Simulation summary

When trigonal Ba3SrFe2S9 (space group P3m1) is calculated with DFT-PBEsol (remark: not the ground state; without LO-TO splitting), the highest phonon wavenumber at q = 0 (without LO–TO splitting) is 364 cm⁻¹.
When monoclinic LaMoO4 (space group C2/c) is calculated with MACE-MPA-0 (machine-learned potential), the bulk modulus B0 is 115 GPa.
When rhombohedral Sc2SiO (space group R-3m) is calculated with optB88-vdW, the average DOS within approximately ±0.2 eV of the Fermi level is 0.499 states/eV per atom and the Fermi velocity averaged over the Fermi surface is 4.200 10⁵ m/s.
When rhombohedral MnTiCl6 (space group R-3) (shear strain of +2.25% between the [11-20] and [0001] directions) is calculated with HLE17, the maximum local spin moment is 4.614 μ_B.
We ran vdW-DF3-opt1 on trigonal Sn2GeSe6 (space group P-3m1) and found that its computed band gap is 0.00 eV.
When rhombohedral InNaS (space group R-3m) is calculated with DFT (r2SCAN), the formation energy is -0.32 eV atom⁻¹.
When cubic MgNi2Ga (space group Fm-3m) (cell parameters taken from MgPd2Ga) is calculated with PET-OMat-S (machine-learned potential), the second-order elastic constant C11 is 49.12 GPa, the second-order elastic constant C12 is 39.47 GPa and the second-order elastic constant C44 is -3.18 GPa.
We ran LAK on Zn2SeS (space group P-4m2) and found that its formation energy is -1.01 eV atom⁻¹.
We ran PET-MAD-S 1.6 (machine-learned potential) on tetragonal Pb5MgSe3S3 (space group P4/mmm) and found that its formation energy is -0.79 eV atom⁻¹.
When cubic K2SnBr6 (space group Fm-3m) is calculated with DFT (LDA), the CBM effective mass is 0.28 m0.
We ran DFT (r2SCAN) on tetragonal Ba2RuMgN (space group P4/mmm) and found that its formation energy is -0.23 eV atom⁻¹.
We ran DFT-PBEsol on tetragonal KRb3Li4Te4 (space group I4mm) ((001)-plane biaxial strain: -0.5%) (remark: doubtful) and found that its hole effective mass mh* harmonically averaged over directions is 0.746 m0.
When Heusler TiFe2Sn (space group Fm-3m) is calculated with DFT (LDA), the bulk modulus B0 is 222 GPa.
We ran DFT-PBEsol on cubic RhPtAl2 (space group Fm-3m) and found that its computed band gap is 0.00 eV.
When tetragonal LaCoNb2O7Br (space group P4/mmm) ((001)-plane biaxial strain: +1.5%) is calculated with DFT (r2SCAN), the average DOS within approximately ±0.4 eV of the Fermi level is 0.245 states/eV per atom, the spin polarization around the Fermi energy is -94.82 %, the maximum local spin moment is 2.640 μ_B, the energy relative to the unstrained structure is 4.178 meV atom⁻¹ and the average of the two in-plane principal stresses (tension taken as positive) is 3.162 GPa.
We ran optPBE-vdW on cubic TbPtAs (space group F-43m) and found that its magnetic moment per atom is 1.99 μB/atom.
We ran DFT-PBEsol on monoclinic In2Ga2GeO8 (space group C2/m) ((001)-plane biaxial strain: -2%) (remark: doubtful) and found that its hole effective mass mh* harmonically averaged over directions is 4.038 m0.
When trigonal Nb2W3Mo4 (space group P-3m1) is calculated with DFT-PBEsol, the average DOS within approximately ±0.2 eV of the Fermi level is 0.429 states/eV per atom.
We ran mBEEF on B2 PdCu (space group Pm-3m) (remark: doubtful: it includes the strain energy of another functional's geometry) and found that its formation energy is -0.13 eV atom⁻¹. As measured, it has a formation enthalpy of -25.3 kJ/mol.
When PtCu6Al7 (space group P2/m) is calculated with DFT (r2SCAN), the bulk modulus B0 is 140 GPa.
When cubic NiP2 (space group Pa-3) is calculated with DFT-PBEsol, the speed of sound (longitudinal, polycrystalline) is 7.708 km/s, the shear sound speed (polycrystalline) is 4.499 km/s and the elastic Debye temperature θD is 630.1 K.
We ran rev-vdW-DF2 on monoclinic SnC2O4 (space group C2/c) ((001)-plane biaxial strain: -1.5%) (remark: doubtful) and found that its CBM effective mass is 4.05 m0.
We ran PET-OMAD-S (machine-learned potential) on Al4NP2Sb (space group Ima2) and found that its G_VRH is 37.05 GPa, its Hill-averaged Young's modulus is 96.45 GPa, its maximum zone-centre phonon frequency ω_max of the modelled cell is 543.2 cm⁻¹, its ΔE relative to the Pm ordered structure (46% unlike pairs) is 5.613 meV atom⁻¹, its polycrystalline Poisson's ratio ν (Hill average) is 0.301 and its empirical Vickers hardness estimate is 5.595 GPa.
We ran PET-MAD-S 1.6 (machine-learned potential) on rhombohedral In2Al3P2Sb3 (space group R3m) and found that its second-order elastic constant C44 is 25.16 GPa, its polycrystalline Poisson's ratio ν (Hill average) is 0.286, its empirical Vickers hardness estimate is 4.178 GPa, its speed of sound (longitudinal, polycrystalline) is 4.569 km/s, its shear sound speed (polycrystalline) is 2.503 km/s and its elastic Debye temperature θD is 274.4 K.
We ran hybrid DFT (HSE06) on monoclinic CaNaAuGeS4 (space group C2) (cell parameters taken from CaAgAuGeS4) and found that its computed band gap is 2.28 eV.
When rhombohedral B7P3As2Sb2 (space group R3m) is calculated with GFN1-xTB (tight binding), the hole effective mass mh* harmonically averaged over directions is 0.261 m0.
We ran DFT-PBEsol on orthorhombic ZrTiTa2N4 (space group Pmm2) ((001)-plane biaxial strain: +1%) and found that its average DOS within approximately ±0.2 eV of the Fermi level is 0.355 states/eV per atom, its energy relative to the unstrained structure is 4.057 meV atom⁻¹ and its average of the two in-plane principal stresses (tension taken as positive) is 6.369 GPa.
When trigonal TiMnTe4 (space group P-3m1) is calculated with vdW-DF-C09, the magnetic moment per atom is 0.50 μB/atom.
We ran hybrid DFT (HSE06) on rhombohedral Be3HgZn3S7 (space group R3m) and found that its formation energy is -0.85 eV atom⁻¹.
When tetragonal Sr2FeO3Cl (space group P4/nmm) is calculated with r²SCAN+D3(BJ), the mass per unit volume is 4.759 g/cm3, the mean nearest-neighbor separation is 2.253 Å, the unit-cell edge length a is 3.928 Å, the unit cell dimension c is 14.22 Å and the mean first-shell distance ⟨R⟩ for the Sr site is 2.535 Å. Experiment gives it a = 3.924, c = 14.298 Å (diffraction).
We ran DFT-PBEsol on tetragonal YSc2As3 (space group I4/mmm) and found that its formation energy is -1.44 eV atom⁻¹.
When C10H14MgN4O8 (space group P-1) (at 3 GPa) is calculated with r²SCAN+rVV10, the computed band gap is 3.35 eV.